Calculated properties

Oxygen-site fluorine (next to 1 Ge and 2 Ti) in TiGeO4 [Pmmm] (substituted fraction x = 1/24) was studied in r2SCAN+rVV10, where its net spin moment of the cell equals 1 μB and its largest spin moment on one atom equals 0.391 μB.
ordered Ag2Zn0.5Cd0.5AlTe4 [C2] was studied in MACE-MPA-0 (machine-learned potential), where its energy of formation equals -0.32 eV/atom.
a (1 1 0)-oriented MoRh2Zn surface [P4/mmm] (t_film = 3.9 Å) was studied in DFT (LDA), where its density of states within about 0.2 eV of the Fermi level equals 1.212 states/eV per atom.
Al substituting for Si in Pd2Si [P4/nmm] (1 in 8) was studied in DFT-PBEsol, where its substitution energy equals -0.31 eV.
Within DFT-PBEsol, zirconium-site hafnium in ZrIr2Ni [P4/mmm] (12.5% Hf-doped) is found to have a density of states within about 0.4 eV of the Fermi level of 0.772 states/eV per atom.
a (1 1 0)-oriented Ba2CdTeO6 surface [Fm-3m] (t_film = 8.8 Å) was studied in DFT-HSE06, where its theoretical smallest direct gap equals 2.454 eV. Experimentally, bulk Ba2CdTeO6 (I4/m) has a band gap of 3.3 eV (powder, diffuse reflectance).
LiAg2PSe4 [I-42m] was studied in DFT-PBEsol (remark: doubtful: two programs disagree under PBEsol), where its hole mass (harmonic mean over directions) equals 0.939 m_e.
A (100) film of CaMgBi (about 9 Å thick (on the ordered crystal's own axes), with Ba for the outermost Ca) was studied in DFT-r2SCAN, where its work function equals 3.04 eV.